Simulation summary

DFT (r2SCAN) gives LaHg2 (P6/mmm) (remark: without LO-TO splitting) a top zone-centre optical mode of 118 cm^-1.

DFT-LDA predicts that trigonal ordered Ga0.5In0.5As (P3m1, #156) (in the GaInP2 lattice) (remark: without LO-TO splitting) has a top zone-centre optical mode of 298 cm^-1.

DFT (PBE) gives orthorhombic AlB2N3 (Imm2, #44) (strained +2.25% in shear between [010] and [001]) (remark: without LO-TO splitting) a top zone-centre optical mode of 944 cm^-1.

DFT (r2SCAN) gives SrGaGeH (P3m1) (-1% biaxial strain in the (10-10) plane) (remark: without LO-TO splitting) a top zone-centre optical mode of 1206 cm^-1.

PET-OMat-S (machine-learned potential) gives hexagonal MgSnN2 (magnesium tin nitride) (P-6m2, #187) (remark: without LO-TO splitting) a top zone-centre optical mode of 554 cm^-1.

PET-OMat-S (machine-learned potential) gives trigonal ZnAl2 (P-3m1, #164) (remark: without LO-TO splitting) a top zone-centre optical mode of 283 cm^-1.

DFT (PBEsol) gives tetragonal PbMnTi2O6 (P4/mmm, #123) (remark: without LO-TO splitting) a top zone-centre optical mode of 812 cm^-1.

PET-MAD-S 1.6 (machine-learned potential) gives hexagonal zinc(II) sulfide (+2% (0001) biaxial strain) (remark: without LO-TO splitting) a top zone-centre optical mode of 330 cm^-1. Experiment gives unstrained ZnS (F-43m) a highest zone-centre phonon of 276.9 cm⁻¹ (inelastic neutron scattering at room temperature).

SevenNet-l3i5 (machine-learned potential) gives rutile stannic oxide (ε_[100] = +1.5%, uniaxial) (remark: without LO-TO splitting) a top zone-centre optical mode of 718 cm^-1. Experimentally, unstrained SnO2 (rutile, P42/mnm) has a highest zone-centre phonon of 782 cm⁻¹ (single crystal, B2g, Raman active).

MACE-MPA-0 (machine-learned potential) predicts that tetragonal SrCaMoO4 (I4mm, #107) (remark: without LO-TO splitting) has a top zone-centre optical mode of 631 cm^-1.

GFN1-xTB (tight binding) predicts that In6GaAlN8 (Pm) (remark: without LO-TO splitting) has a top zone-centre optical mode of 493 cm^-1.

optB88-vdW gives B2 NbRu (Pm-3m) (remark: without LO-TO splitting) a top zone-centre optical mode of 111 cm^-1.